Computed values

Mg2Hg5Te7 [Cm]
functional: r²SCAN
cell length a: 8.024 Å
b lattice parameter: 4.632 Å
cell parameter along the c axis: 26.51 Å

ZnInPS [R3m]
functional: r²SCAN
cell length a: 4.032 Å
cell parameter along the c axis: 19.54 Å

IrNiSe4 [C2/m]
functional: r2SCAN+D3(BJ)
cell length a: 11.79 Å
b lattice parameter: 3.628 Å
cell parameter along the c axis: 6.264 Å

ordered Ga0.5Al0.5P0.5As0.5 [Pmm2], Te_As defect, dopant: Te, 10%
functional: r²SCAN
cell length a: 3.948 Å
b lattice parameter: 3.946 Å
cell parameter along the c axis: 5.612 Å
average of the 4 shortest interatomic distances from the doping site: 2.673 Å
relative change in volume per atom: 1.419 %

Pb2SnSTe2 [P3m1]
functional: r²SCAN
cell length a: 4.448 Å

TaNiGa [I4mm]
functional: r²SCAN
cell length a: 2.857 Å
cell parameter along the c axis: 10.25 Å
crystallographic density D_x: 12.28 g/cm^3
average nearest-neighbor distance: 2.537 Å
smallest interatomic separation: 2.459 Å

GaP, B_Ga defect, 1 out of 27
functional: r²SCAN
cell length a: 5.419 Å
average of the 4 shortest interatomic distances from the doping site: 2.085 Å
relative change in volume per atom: -1.790 %

In5Ga3Se7S [P1]
functional: r2SCAN+D3(BJ)
cell length a: 3.894 Å
b lattice parameter: 6.753 Å
cell parameter along the c axis: 17.06 Å

scheelite-type ErCrO4
functional: GGA-PBEsol
cell length a: 4.982 Å
cell parameter along the c axis: 11.17 Å
crystallographic density D_x: 6.788 g/cm^3
average nearest-neighbor distance: 1.800 Å
smallest interatomic separation: 1.690 Å

ZnGa8Al2 [Cmmm]
functional: r²SCAN
cell length a: 5.629 Å
b lattice parameter: 5.735 Å
cell parameter along the c axis: 11.91 Å

Sr2MgIr4Sn3 [P-4m2]
functional: r²SCAN
cell length a: 4.418 Å
cell parameter along the c axis: 11.18 Å

rock-salt AlN, Cr_Al defect, 1 out of 27
functional: r²SCAN
cell length a: 4.043 Å
average of the 6 shortest interatomic distances from the doping site: 2.053 Å
relative change in volume per atom: 0.406 %

stannite Cu2ZnGeTe4, Sc_Ge defect, 1 out of 4
functional: r²SCAN
cell length a: 6.036 Å
cell parameter along the c axis: 12.09 Å
average of the 4 shortest interatomic distances from the doping site: 2.771 Å
relative change in volume per atom: 1.176 %

MnAl [Pm-3m], W_Al defect, dopant: W, 12.5%
functional: r²SCAN
cell length a: 3.047 Å
average of the 8 shortest interatomic distances from the doping site: 2.634 Å
relative change in volume per atom: 2.061 %

Sc6SeS5 [C2/m], P_S defect (site 2 of 3), 1 out of 20
functional: r²SCAN
cell length a: 6.436 Å
b lattice parameter: 11.16 Å
cell parameter along the c axis: 6.441 Å
average of the 6 shortest interatomic distances from the doping site: 2.596 Å
relative change in volume per atom: 0.227 %

ordered FeGa0.25Al0.75 [Pmmm], Co_Fe defect (next to 8 Al), 1 out of 16
functional: GGA-PBEsol
cell length a: 2.853 Å
b lattice parameter: 4.018 Å
cell parameter along the c axis: 8.041 Å
average of the 8 shortest interatomic distances from the doping site: 2.451 Å
relative change in volume per atom: -0.150 %

Ti2IrSi2 [P4/mbm]
functional: r²SCAN
cell length a: 6.103 Å
cell parameter along the c axis: 3.913 Å

PtAgCu2 [I4/mmm]
functional: r²SCAN
cell length a: 4.033 Å
cell parameter along the c axis: 6.797 Å

BaSrZnBi2 [Cmc21]
functional: HSE
cell length a: 4.857 Å
b lattice parameter: 18.54 Å
cell parameter along the c axis: 7.970 Å
crystallographic density D_x: 6.555 g/cm^3
average nearest-neighbor distance: 3.107 Å
average nearest-neighbor distance around Ba (CN = 5): 3.552 Å

MnCo4Pd [P2/m]
functional: r²SCAN
cell length a: 4.384 Å
b lattice parameter: 2.638 Å
cell parameter along the c axis: 6.307 Å

ordered NiTe0.5Se1.5 [C2/m]
functional: r2SCAN+D3(BJ)
cell length a: 9.989 Å
b lattice parameter: 7.228 Å
cell parameter along the c axis: 8.019 Å
crystallographic density D_x: 7.064 g/cm^3
average nearest-neighbor distance: 2.411 Å
lattice angle β of the conventional cell: 128.5 °

In4Ga2PAs5 [C2]
functional: r²SCAN
cell length a: 5.910 Å
b lattice parameter: 17.87 Å
cell parameter along the c axis: 5.913 Å

FeGa3 [P42/mnm], Ir_Fe defect, 1 out of 8
functional: r²SCAN
remark: doubtful
cell length a: 6.229 Å
cell parameter along the c axis: 6.535 Å
average of the 9 shortest interatomic distances from the doping site: 2.545 Å
relative change in volume per atom: 2.042 %

In2GaP3 [Pmn21], Si_Ga defect, 1 out of 4
functional: r²SCAN
cell length a: 4.134 Å
b lattice parameter: 12.22 Å
cell parameter along the c axis: 5.636 Å
average of the 4 shortest interatomic distances from the doping site: 2.315 Å
relative change in volume per atom: -0.350 %

LaNi2In [Pmma], Cd_In defect, 1 out of 8
functional: r²SCAN
cell length a: 5.253 Å
b lattice parameter: 4.106 Å
cell parameter along the c axis: 7.157 Å
average of the 4 shortest interatomic distances from the doping site: 2.728 Å
relative change in volume per atom: -0.309 %

NiCl2 [P63mc], Te substituting for Cl (site 2 of 2), 1 in 16
functional: r2SCAN+rVV10
cell length a: 3.462 Å
cell parameter along the c axis: 11.73 Å
average of the 3 shortest interatomic distances from the doping site: 2.581 Å
relative change in volume per atom: 3.291 %

PbSn3Te4 [Cmmm], Sb_Te defect (next to 2 Pb and 4 Sn), 1 out of 16
functional: r²SCAN
cell length a: 8.999 Å
b lattice parameter: 12.80 Å
cell parameter along the c axis: 4.534 Å
average of the 6 shortest interatomic distances from the doping site: 3.101 Å
relative change in volume per atom: -1.026 %

Hf2ZrNbN4 [P-6m2]
functional: r²SCAN
cell length a: 3.106 Å
cell parameter along the c axis: 10.98 Å
crystallographic density D_x: 10.81 g/cm^3
average nearest-neighbor distance: 2.238 Å
smallest interatomic separation: 2.231 Å

LaNiSb [P63/mmc]
functional: r²SCAN
cell length a: 4.398 Å
cell parameter along the c axis: 8.535 Å
crystallographic density D_x: 7.420 g/cm^3
average nearest-neighbor distance: 2.798 Å
smallest interatomic separation: 2.539 Å
experiment: a = 4.406, c = 8.396 Å (X-ray powder diffraction)

Ca2MgCu4Si3 [C222], Ti_Ca defect, 1 out of 6
functional: r²SCAN
cell length a: 5.672 Å
b lattice parameter: 5.669 Å
cell parameter along the c axis: 10.20 Å
average of the 17 shortest interatomic distances from the doping site: 3.145 Å
relative change in volume per atom: -2.491 %

ordered Ga0.5Al0.5P [C2]
functional: r²SCAN
cell length a: 5.467 Å
b lattice parameter: 16.39 Å
cell parameter along the c axis: 5.468 Å

Mg6Ir2Ag [P-3m1]
functional: r²SCAN
cell length a: 4.558 Å
cell parameter along the c axis: 8.493 Å
crystallographic density D_x: 6.935 g/cm^3
average nearest-neighbor distance: 2.685 Å
smallest interatomic separation: 2.603 Å